- ordered Cs₀.₅Rb₁.₅HBr (space group I4/mmm): PBE bulk modulus 11 GPa
- Mo₃Ni (space group Pm3̄m): PBEsol volume 14.0 Å³/atom
- AlTaRuCo₅ (space group Pmm2): MACE-MPA-0 (machine-learned potential) shear modulus (Hill average) 76.29 GPa, Young's modulus (Hill average) 202.9 GPa, Poisson's ratio (Hill average) 0.330, longitudinal speed of sound in a polycrystal 5.419 km/s, transverse speed of sound in a polycrystal 2.731 km/s, elastic Debye temperature 395.5 K
- TaZrPt₂Te₈ (space group P2/m): PBEsol volume 26.7 Å³/atom
- β-GaN, uniaxial strain ε = +0.5% along [111]: MACE-MPA-0 (machine-learned potential) volume 11.7 Å³/atom [lab value: unstrained GaN (P63mc): volume = 11.52 Å³/atom (diffraction)]
- Ti₂NbMoC₄ (space group P2/m): LAK density of states within about 0.2 eV of the Fermi level 0.353 states/eV per atom
- ordered Ba₀.₅Sr₀.₅ZrO₃ (space group Amm2): PBEsol volume 14.4 Å³/atom
- WC-type TaN: PBEsol density of states within about 0.2 eV of the Fermi level 0.035 states/eV per atom